MoTaN2 in Pnnm by PET-MAD-S 1.6 (machine-learned potential) → V/N 10.4 Å^3/atom
ordered Ga0.8In0.2N in R-3m, rhombohedral, +1% biaxial strain in the (0001) plane by GGA-PBEsol → V/N 10.2 Å^3/atom
NbOCl3 in P42/mnm, tetragonal, at 1.5 GPa by rev-vdW-DF2 → V/N 21.1 Å^3/atom [experiment: NbOCl3 (P42/mnm) at ambient pressure: volume 23.40 Å³/atom (diffraction)]
HfVO4 in P4/mmm, tetragonal by PET-OMat-S (machine-learned potential) → V/N 10.1 Å^3/atom
K2AgFeF6 in Fm-3m, cubic, +1% uniaxial strain along [111] by GGA-PBE (remark: not the ground state) → V/N 16.7 Å^3/atom
PbSnO2 in P21/m, monoclinic by LDA → V/N 18.2 Å^3/atom
GaAl2BN4 in Fmm2 by GGA-PBE → V/N 9.6 Å^3/atom
TaW2MoN4 in P-3m1, trigonal by r²SCAN → V/N 10.3 Å^3/atom